{"formula": "Pt₂Ti₂S₃Se₅", "sg": "Pm", "xc": "HSE06+D3(BJ)", "cell volume per atom [Å³ per atom]": 19.4}
{"formula": "RhMoZr₂", "sg": "P4/mmm", "xc": "DFT (PBEsol)", "cell volume per atom [Å³ per atom]": 17.6}
{"formula": "NbTaTi₂Ge₄As₄", "sg": "I4mm", "xc": "hybrid DFT (HSE06)", "cell volume per atom [Å³ per atom]": 16.5}
{"formula": "Mg2Si2P3As", "sg": "C2", "xc": "MS1", "cell volume per atom [Å³ per atom]": 21.6}
{"formula": "HfTaSeTe3", "sg": "P1", "xc": "HSE06+D3(BJ)", "cell volume per atom [Å³ per atom]": 25.0}
{"formula": "ordered PbSe₀.₇₅Te₀.₂₅", "sg": "Cmmm", "xc": "hybrid DFT (HSE06)", "cell volume per atom [Å³ per atom]": 30.7}
{"formula": "Ga4SbP3", "sg": "P-43m", "xc": "hybrid DFT (HSE06)", "cell volume per atom [Å³ per atom]": 22.4}
{"formula": "AlGaIn₂N₄", "sg": "P4̄2m", "case": "ε_biax = -2% in the (001) plane", "xc": "GFN1-xTB (tight binding)", "cell volume per atom [Å³ per atom]": 14.5}
{"formula": "Sn5SSe4", "sg": "I4/mmm", "xc": "hybrid DFT (HSE06)", "cell volume per atom [Å³ per atom]": 26.6}
{"formula": "Sn₂CaTe₃", "sg": "Immm", "xc": "DFT (PBEsol)", "remark": "doubtful: it relaxed to a cell whose proportions differ from the given one's by over 8%", "cell volume per atom [Å³ per atom]": 31.5}
{"formula": "Ca10MgCd", "sg": "I4/mmm", "xc": "DFT (r2SCAN)", "cell volume per atom [Å³ per atom]": 38.6}
{"formula": "ordered AlAs₀.₄Sb₀.₆", "sg": "R3̄m", "xc": "DFT (PBEsol)", "cell volume per atom [Å³ per atom]": 21.0}
{"formula": "NiAs-type CuSn", "xc": "DFT (r2SCAN)", "cell volume per atom [Å³ per atom]": 18.6, "measured": "volume 19.33 Å³/atom (diffraction)"}
{"formula": "wurtzite zinc telluride", "case": "uniaxially strained by +3% along [0001]", "xc": "DFT (PBEsol)", "cell volume per atom [Å³ per atom]": 28.4, "measured": "unstrained ZnTe (P63mc): volume 27.59 Å³/atom (diffraction)"}
{"formula": "AlGaB₃N₅", "sg": "R3m", "case": "under an applied pressure of 5 GPa", "xc": "DFT (PBEsol)", "cell volume per atom [Å³ per atom]": 7.7}
{"formula": "ordered CdSe₀.₅S₀.₅", "sg": "P4̄m2", "case": "superlattice with a 3 + 3 repeat", "xc": "AM05", "cell volume per atom [Å³ per atom]": 26.8}